BEEF-vdW gives Br₃ClS₄Ti₂ (space group P1, no. 1) a formation energy of -1.1 eV per atom.
EAM (force field) predicts that Pt₃W (space group Pm3̄m, no. 221) (remark: without LO-TO splitting) has a highest zone-center phonon of 154 cm⁻¹.
GGA-PBEsol predicts that AlC₃Ge₂NSn (space group Pm, no. 6) has a volume of 13 Å³ per atom.
GGA-PBEsol gives F₆FeLa (space group Fm3̄m, no. 225) (under biaxial strain of -0.8% in the (110) plane) (remark: without LO-TO splitting) a highest zone-center phonon of 602 cm⁻¹.
GGA-PBEsol predicts that YCu4In (space group F-43m) (remark: without LO-TO splitting) has a highest zone-center phonon of 270 cm⁻¹.
PET-OMat-S (machine-learned potential) predicts that Ag₃AlAu₃Ga₂Y₃ (space group Imm2, no. 44) has a volume of 20 Å³ per atom.
r²SCAN gives Al₂LaPt₂Sc (space group P3̄m1, no. 164) (remark: without LO-TO splitting) a highest zone-center phonon of 330 cm⁻¹.
MACE-MPA-0 (machine-learned potential) gives AlMgNi₂ (space group P4/mmm, no. 123) (uniaxially strained by +1.5% along [110]) (remark: without LO-TO splitting) a highest zone-center phonon of 302 cm⁻¹.
r²SCAN predicts that HgS₂TeZn₂ (space group P3m1, no. 156) has a formation energy of -0.6 eV per atom.
MACE-MPA-0 (machine-learned potential) gives CaRu2S2O4 (space group C2) (remark: doubtful: it relaxed to a cell whose proportions differ from the given one's by over 8%) a shear modulus (Hill average) of 29.92 GPa, a Young's modulus (Hill average) of 77.99 GPa, a highest zone-centre vibration of the computed cell of 542.8 cm⁻¹, an energy of mixing from CaRu2O6 and CaRu2S6 in the P-31m structure of -5.109 meV/atom, a Poisson's ratio (Hill average) of 0.303 and a longitudinal speed of sound in a polycrystal of 4.845 km/s.
r²SCAN+rVV10 gives GeO₄Sn₃ (space group Pm, no. 6) a lowest optical phonon at the zone centre (negative if imaginary) of 19.07 cm⁻¹.
r²SCAN predicts that La4SnGe3 (space group Cm) has a mean distance from Sn to its 9 nearest neighbours of 3.199 Å and a mean distance from Ge to its 9 nearest neighbours of 3.172 Å.
Measurements on AuSbSr (P63/mmc) find a volume of 27.40 Å³/atom (diffraction). HSE gives AuSbSr (space group P6̄m2, no. 187) a volume of 29 Å³ per atom.
In the lab, NbO4Y (C2/c) shows an optical gap of 4.3 eV (luminescence excitation spectrum). r²SCAN gives scheelite NbO₄Y a calculated smallest direct gap of 4.498 eV.
GGA-PBEsol gives Sr2OTe (space group P4/nmm) a lowest optical phonon at the zone centre (negative if imaginary) of 48.47 cm⁻¹.
DFT-LDA predicts that InTi₃ (space group Pm3̄n, no. 223) has a formation energy of -0.2 eV per atom.
r²SCAN predicts that MgZn2Se3 (space group Pmn21) (on the lattice of MgZn2S3) has a calculated band gap of 2.9 eV.
PBEsol+SOC gives CoNb₂Pd₃ (space group C2, no. 5) a density of states within about 0.4 eV of the Fermi level of 0.884 states/eV per atom and an energy of mixing from NbPd2 and NbCo2 in the Immm structure of 56.40 meV/atom.
DFT-LDA predicts that Se₄VY (space group I4₁/a, no. 88) has a volume of 23 Å³ per atom.
HISS predicts that Ag₄CdCu (space group C2/m, no. 12) has a lowest optical phonon at the zone centre (negative if imaginary) of 62.90 cm⁻¹.
DFT-LDA predicts that SiSn₉ (space group R3m, no. 160) (under biaxial strain of +3% in the (0001) plane) has a volume of 34 Å³ per atom.
r²SCAN+rVV10 predicts that GaSe₃Sn (space group P3̄1m, no. 162) (under biaxial strain of -0.75% in the (0001) plane) has a volume of 26 Å³ per atom.
PET-OMat-S+D3(BJ) (machine-learned potential) predicts that ClLiO₂ (space group Cmcm, no. 63) (pressurized to 3 GPa) (remark: without LO-TO splitting) has a highest zone-center phonon of 811 cm⁻¹.
vdW-DF-cx gives Zr3S3Se2Te (space group Cm) (-1.5% biaxial strain in the (001) plane) a density of states within about 0.2 eV of the Fermi level of 0.150 states/eV per atom.